DFT results

YAuO2 [P63/mmc], +0.5% biaxial strain in the (0001) plane; PBEsol; V/N 16 Å³ per atom
WCo intermetallic [No. 221]; EAM (force field) (remark: not the ground state); V/N 14 Å³ per atom
CaCdPH [No. 186]; MACE-MPA-0 (machine-learned potential); V/N 19 Å³ per atom
Ag2O [R-3m]; r2SCAN; V/N 14 Å³ per atom; vs lab value: Ag2O (Pn-3m): volume 17.50 Å³/atom (diffraction)
ordered InAs0.5Sb0.5 [No. 160]; PBEsol; V/N 31 Å³ per atom
WOs2Ni intermetallic [No. 123]; MACE-MPA-0 (machine-learned potential); V/N 14 Å³ per atom
Mn2Fe3Pd2 intermetallic [No. 107]; PBEsol; V/N 12 Å³ per atom
Ca2TiGeO6 [No. 87]; optB88-vdW; V/N 11 Å³ per atom
InGaNAs [Cm]; PBEsol; V/N 19 Å³ per atom
γ-MoC [P-6m2]; MACE-MPA-0 (machine-learned potential); V/N 10 Å³ per atom
2H-GaP, under 2 GPa; SCAN+rVV10; V/N 20 Å³ per atom; vs lab value: GaP (F-43m) at ambient pressure: volume 20.24 Å³/atom (diffraction)
Sb2RuFeO6 [Cm], -3% uniaxial strain along [100]; r2SCAN; V/N 13 Å³ per atom
LaAuS2 (lanthanum gold sulfide) [No. 58]; HSE06; V/N 26 Å³ per atom
AlAsSSe3 [No. 1]; OFR2; V/N 26 Å³ per atom
V4ZrS10 (vanadium zirconium sulfide) [No. 164]; rev-vdW-DF2; V/N 18 Å³ per atom
ZrSnS4 [P-4m2], -3% uniaxial strain along [001]; PET-MAD-S 1.6+D3(BJ) (machine-learned potential); V/N 23 Å³ per atom
Ba2CuO2ClBr [No. 107]; GAM; V/N 23 Å³ per atom
InAlTeSe2 [No. 8]; rVV10; V/N 29 Å³ per atom
VMnCoNi intermetallic [No. 47]; MACE-MPA-0 (machine-learned potential); V/N 11 Å³ per atom
TiIn2AlO6 (titanium indium aluminum oxide) [No. 146], -2% biaxial strain parallel to (0001); MACE-MPA-0 (machine-learned potential); V/N 11 Å³ per atom
RbLaSe2 (rubidium lanthanum selenide) [No. 166]; LDA; V/N 32 Å³ per atom; vs lab value: volume 33.60 Å³/atom (153 K, diffraction)
Sc2Co3In intermetallic [No. 194]; HSE06; V/N 17 Å³ per atom
Ca2ZnSeO6 [No. 148]; r2SCAN; V/N 11 Å³ per atom
KAlTe2 (potassium aluminum telluride) [No. 71]; PBEsol; V/N 38 Å³ per atom
W2VSnS8 (tungsten vanadium tin sulfide) [No. 44], -0.75% biaxial strain parallel to (010); r2SCAN+D3(BJ); V/N 19 Å³ per atom
ZrAl2N [Cmmm]; MS-B86bl; V/N 14 Å³ per atom
FeAuSb4 (iron gold antimonide) [No. 10], +3% biaxial strain parallel to (001); PET-OMat-S (machine-learned potential); V/N 25 Å³ per atom
C3H6Cl6Si3 [No. 2], under 0.5 GPa; r2SCAN+D3(BJ); V/N 16 Å³ per atom; vs lab value: C3H6Cl6Si3 (P-1) at ambient pressure: volume 17.37 Å³/atom (293 K, diffraction)
Y2IrPd3 intermetallic [No. 166]; PET-MAD-S 1.6 (machine-learned potential); V/N 18 Å³ per atom
C34H22S4 [No. 12], under 1.5 GPa; rVV10; V/N 10 Å³ per atom; vs lab value: C34H22S4 (C2/m) at ambient pressure: volume 11.16 Å³/atom (150 K, diffraction)
Pt3Ni5Ge3Si5 [No. 8], under 6 GPa; PET-OMat-S (machine-learned potential); V/N 13 Å³ per atom
MoPd intermetallic [No. 51]; r2SCAN; V/N 15 Å³ per atom